Calculations on triclinic C₆H₁₁NSe₅ in P1 with rVV10 (remark: without LO-TO splitting) yield a top optical phonon of 3043 cm-1. With PET-OMat-S (machine-learned potential), we obtain for orthorhombic ruthenium palladium cobalt silicide RuPd₃Co₂Si₃ in Amm2 (remark: without LO-TO splitting) a top optical phonon of 393 cm-1. With r²SCAN+D3(BJ), we obtain for triclinic C₃H₆N₈O₆ in P-1 (at 2 GPa) (remark: without LO-TO splitting) a top optical phonon of 3588 cm-1. Calculations on trigonal magnesium cadmium zinc oxide Mg₂CdZnO₄ in P3m1 (+2.4% biaxial strain in the (0001) plane, other dimensions held) with GGA-PBEsol (remark: without LO-TO splitting) yield a top optical phonon of 574 cm-1. Calculations on Au2CuTiTe4 in I-42m with PET-MAD-S 1.6 (machine-learned potential) (remark: without LO-TO splitting) yield a top optical phonon of 256 cm-1. Calculations on PdAuCu2In8 in I4/mmm with GGA-PBEsol (remark: without LO-TO splitting) yield a top optical phonon of 176 cm-1. Calculations on cubic intermetallic Nb₂AlMo in Fm-3m with SevenNet-l3i5 (machine-learned potential) (remark: without LO-TO splitting) yield a top optical phonon of 311 cm-1. Experiment gives CH4N2O (P-421m) a highest zone-centre phonon of 3453 cm⁻¹ (film, FTIR transmission). With rVV10, we obtain for urea (CH4N2O) in P-421m (remark: without LO-TO splitting) a top optical phonon of 3472 cm-1. With MACE-MPA-0 (machine-learned potential), we obtain for tetragonal TiSiO₄ in I-4m2 (remark: without LO-TO splitting) a top optical phonon of 775 cm-1. Calculations on cubic magnesium gold antimonide MgAuSb in F-43m (-2% biaxial strain in the (001) plane) with GGA-PBEsol (remark: without LO-TO splitting) yield a top optical phonon of 212 cm-1. With r²SCAN+D3(BJ), we obtain for triclinic C₁₈H₁₆N₂O₄ in P-1 (remark: without LO-TO splitting) a top optical phonon of 3204 cm-1. With optB88-vdW, we obtain for rhombohedral intermetallic Ca₂Rh₃Pt in R-3m (remark: without LO-TO splitting) a top optical phonon of 257 cm-1. Calculations on chalcopyrite AuInSe₂ with LDA (remark: without LO-TO splitting) yield a top optical phonon of 211 cm-1. Calculations on tetragonal VAsO₅ in P4/nmm with SevenNet-0+D3(BJ) (machine-learned potential) (remark: without LO-TO splitting) yield a top optical phonon of 1000 cm-1. With SevenNet-0 (machine-learned potential), we obtain for Ru5NiCu4 in P3m1 (remark: without LO-TO splitting) a top optical phonon of 273 cm-1. Calculations on tetragonal copper zinc lead sulfide Cu₂ZnPbS₄ in P-42m with PET-OMAD-S (machine-learned potential) (remark: without LO-TO splitting) yield a top optical phonon of 296 cm-1. With PET-OMat-S (machine-learned potential), we obtain for trigonal magnesium copper lead phosphide Mg₃Cu₂Pb₂P₄ in P-3m1 (remark: without LO-TO splitting) a top optical phonon of 331 cm-1. Calculations on cubic cesium palladium hydride Cs₂PdH₆ in Fm-3m with GGA-PBEsol (remark: without LO-TO splitting) yield a top optical phonon of 1946 cm-1. With LDA, we obtain for CdSb2 in Pa-3 (remark: without LO-TO splitting) a top optical phonon of 160 cm-1. Calculations on D022 NbAl₃ with GGA-PBEsol (remark: without LO-TO splitting) yield a top optical phonon of 361 cm-1. Calculations on orthorhombic lutetium iridium boride Lu₂Ir₅B₄ in Fmmm with PET-OMat-S (machine-learned potential) (remark: without LO-TO splitting) yield a top optical phonon of 816 cm-1. With PET-OMat-S (machine-learned potential), we obtain for rhombohedral Cd₆ZnS₂Se₅ in R3m (remark: without LO-TO splitting) a top optical phonon of 268 cm-1. Calculations on trigonal intermetallic Co₂Ni in P-3m1 with GGA-PBEsol (remark: without LO-TO splitting) yield a top optical phonon of 287 cm-1. With GGA-PBEsol, we obtain for orthorhombic cadmium zirconium sulfide CdZr₃S in Cmcm (remark: without LO-TO splitting) a top optical phonon of 439 cm-1.